Computed values

We ran SevenNet-l3i5 (machine-learned potential) on tetragonal Ba4Hf2O12SnZr (I4/mmm, No. 139) and found that its shear modulus (Hill average) is 92.99 GPa, its Young's modulus (Hill average) is 231.8 GPa and its highest zone-centre vibration of the computed cell is 770.1 cm⁻¹. We ran rigid-ion Morse (force field) on GeSnO4 (P21/c) and found that its shear modulus (Hill average) is 137.1 GPa and its Young's modulus (Hill average) is 346.4 GPa. We ran SevenNet-l3i5 (machine-learned potential) on orthorhombic CrMg2MoO8 (Amm2, No. 38) and found that its shear modulus (Hill average) is 34.41 GPa, its Young's modulus (Hill average) is 85.86 GPa, its highest zone-centre vibration of the computed cell is 950.6 cm⁻¹ and its energy of mixing from MgCrO4 and MgMoO4 in the Cmcm structure is 6.356 meV/atom. We ran PBE on antifluorite K2Se (Fm-3m) and found that its shear modulus (Hill average) is 8.58 GPa, its Young's modulus (Hill average) is 21.89 GPa, its elastic constant C11 is 29.42 GPa, its elastic constant C12 is 9.69 GPa and its elastic constant C44 is 7.76 GPa. We ran SevenNet-0 (machine-learned potential) on La4BiSb (I4mm) and found that its shear modulus (Hill average) is 14.71 GPa, its Young's modulus (Hill average) is 40.35 GPa, its elastic constant C11 is 63.17 GPa, its elastic constant C12 is 47.62 GPa, its elastic constant C13 is 42.93 GPa and its elastic constant C33 is 78.99 GPa. We ran MACE-MPA-0+D3(BJ) (machine-learned potential) on ZnCdSe2 (P-4m2) and found that its shear modulus (Hill average) is 13.10 GPa and its Young's modulus (Hill average) is 33.39 GPa. When orthorhombic ordered CdZnSn0.5Ge0.5O4 (Pmm2, No. 25) is calculated with MACE-MPA-0+D3(BJ) (machine-learned potential), the shear modulus (Hill average) is 48.46 GPa, the Young's modulus (Hill average) is 130.4 GPa, the highest zone-centre vibration of the computed cell is 685.9 cm⁻¹, the energy of mixing from CdZnSnO4 and CdZnGeO4 in the Pmma structure is 7.856 meV/atom, the Poisson's ratio (Hill average) is 0.345 and the longitudinal speed of sound in a polycrystal is 5.665 km/s. When cubic Cl6HfKRb (F-43m, No. 216) is calculated with SevenNet-0 (machine-learned potential), the shear modulus (Hill average) is 3.93 GPa, the Young's modulus (Hill average) is 10.41 GPa, the highest zone-centre vibration of the computed cell is 314.1 cm⁻¹, the Poisson's ratio (Hill average) is 0.326, the longitudinal speed of sound in a polycrystal is 2.205 km/s and the transverse speed of sound in a polycrystal is 1.120 km/s. When Li4MgZnSiGeO8 (Pm) is calculated with rigid-ion Morse (force field), the shear modulus (Hill average) is 39.04 GPa, the Young's modulus (Hill average) is 105.0 GPa, the highest zone-centre vibration of the computed cell is 870.4 cm⁻¹ and the energy of mixing from Li4Mg2SiGeO8 and Li4Zn2SiGeO8 in the Pm structure is 1.612 meV/atom. We ran MACE-MPA-0 (machine-learned potential) on monoclinic ordered YTa0.5Nb0.5O4 (C2, No. 5) and found that its shear modulus (Hill average) is 62.60 GPa and its Young's modulus (Hill average) is 163.6 GPa. When orthorhombic Al3Co6Ni2Ta (Pmm2, No. 25) is calculated with EAM (force field), the shear modulus (Hill average) is 45.47 GPa, the Young's modulus (Hill average) is 122.5 GPa and the highest zone-centre vibration of the computed cell is 325.5 cm⁻¹. We ran MACE-MPA-0 (machine-learned potential) on LaScNb2O8 (C2) and found that its shear modulus (Hill average) is 40.44 GPa, its Young's modulus (Hill average) is 109.6 GPa, its Poisson's ratio (Hill average) is 0.355, its longitudinal speed of sound in a polycrystal is 5.793 km/s, its transverse speed of sound in a polycrystal is 2.747 km/s and its elastic Debye temperature is 392.8 K. When trigonal CHfN2Nb2 (P-3m1, No. 164) is calculated with PET-MAD-S 1.6 (machine-learned potential), the shear modulus (Hill average) is 122.3 GPa, the Young's modulus (Hill average) is 317.9 GPa, the elastic constant C11 is 432.6 GPa, the elastic constant C12 is 180.0 GPa, the elastic constant C13 is 195.4 GPa and the elastic constant C33 is 375.2 GPa. When orthorhombic antimony(III) telluride (Sb2Te3) (Pnma, No. 62) is calculated with PET-OMAD-S+D3(BJ) (machine-learned potential), the shear modulus (Hill average) is 14.94 GPa, the Young's modulus (Hill average) is 39.53 GPa and the Poisson's ratio (Hill average) is 0.323. Experiment gives Sb2Te3 (R-3m) a shear modulus of 18 GPa (polycrystal, 300 K, resonant ultrasound) and a Young's modulus of 45 GPa (polycrystal, 300 K, resonant ultrasound). We ran MACE-MPA-0 (machine-learned potential) on orthorhombic ordered Ta0.5Nb0.5As0.5P0.5 (Pmm2, No. 25) and found that its shear modulus (Hill average) is 113.9 GPa, its Young's modulus (Hill average) is 287.1 GPa and its Poisson's ratio (Hill average) is 0.260. We ran SevenNet-0 (machine-learned potential) on Al2NP (P3m1) and found that its shear modulus (Hill average) is 34.81 GPa, its Young's modulus (Hill average) is 92.53 GPa, its elastic constant C11 is 103.5 GPa, its elastic constant C12 is 49.99 GPa, its elastic constant C13 is 93.72 GPa and its elastic constant C33 is 265.8 GPa. When Cd3Hg3S2Se4 (P3m1) is calculated with PET-OMat-S (machine-learned potential), the shear modulus (Hill average) is 15.05 GPa, the Young's modulus (Hill average) is 40.66 GPa, the elastic constant C11 is 66.36 GPa, the elastic constant C12 is 38.37 GPa, the elastic constant C13 is 30.66 GPa and the elastic constant C33 is 75.69 GPa. When rhombohedral GaIn2O6Sc (R3, No. 146) is calculated with MACE-MPA-0 (machine-learned potential), the shear modulus (Hill average) is 67.24 GPa, the Young's modulus (Hill average) is 176.8 GPa, the highest zone-centre vibration of the computed cell is 597.8 cm⁻¹, the energy of mixing from ScInO3 and GaInO3 in the R-3 structure is 19.29 meV/atom, the Poisson's ratio (Hill average) is 0.315 and the longitudinal speed of sound in a polycrystal is 6.411 km/s. When cubic ordered AlAs0.25P0.75 (P-43m, No. 215) is calculated with PBE+D3(BJ), the shear modulus (Hill average) is 45.77 GPa, the Young's modulus (Hill average) is 116.1 GPa, the highest zone-centre vibration of the computed cell is 429.6 cm⁻¹, the energy of mixing from AlAs and AlP in the F-43m structure is 5.640 meV/atom, the Poisson's ratio (Hill average) is 0.269 and the Vickers hardness (empirical estimate) is 6.911 GPa. When monoclinic ordered PdCd0.5Hg1.5Al (Pm, No. 6) is calculated with MACE-MPA-0 (machine-learned potential), the shear modulus (Hill average) is 12.30 GPa, the Young's modulus (Hill average) is 34.06 GPa, the highest zone-centre vibration of the computed cell is 268.2 cm⁻¹, the energy of mixing from PdCd2Al and PdHg2Al in the Pm structure is -6.648 meV/atom, the Poisson's ratio (Hill average) is 0.385 and the longitudinal speed of sound in a polycrystal is 2.535 km/s. When Sc2AlInN4 (P2/m) is calculated with MACE-MPA-0 (machine-learned potential), the shear modulus (Hill average) is 117.9 GPa, the Young's modulus (Hill average) is 296.0 GPa, the highest zone-centre vibration of the computed cell is 617.6 cm⁻¹ and the energy of mixing from Sc3InN4 and Al3InN4 in the R-3m structure is 54.70 meV/atom. When rhombohedral ordered Cd0.75Zn0.25Te0.25Se0.75 (R3m, No. 160) is calculated with Stillinger-Weber (force field), the shear modulus (Hill average) is 28.78 GPa, the Young's modulus (Hill average) is 73.54 GPa, the highest zone-centre vibration of the computed cell is 290.7 cm⁻¹, the energy of mixing from Cd3ZnTe4 and Cd3ZnSe4 in the P-43m structure is 13.14 meV/atom, the Poisson's ratio (Hill average) is 0.278 and the longitudinal speed of sound in a polycrystal is 4.047 km/s. When SnSiO4 (P21) is calculated with SevenNet-0 (machine-learned potential), the shear modulus (Hill average) is 25.59 GPa, the Young's modulus (Hill average) is 59.44 GPa, the highest zone-centre vibration of the computed cell is 1057 cm⁻¹, the Poisson's ratio (Hill average) is 0.161, the longitudinal speed of sound in a polycrystal is 4.125 km/s and the transverse speed of sound in a polycrystal is 2.622 km/s. When MnSnO3 (R3c) is calculated with PET-OMat-S (machine-learned potential) (remark: not the ground state), the shear modulus (Hill average) is 70.02 GPa, the Young's modulus (Hill average) is 182.0 GPa, the elastic constant C11 is 265.8 GPa, the elastic constant C12 is 122.2 GPa, the elastic constant C13 is 101.5 GPa and the elastic constant C33 is 200.9 GPa.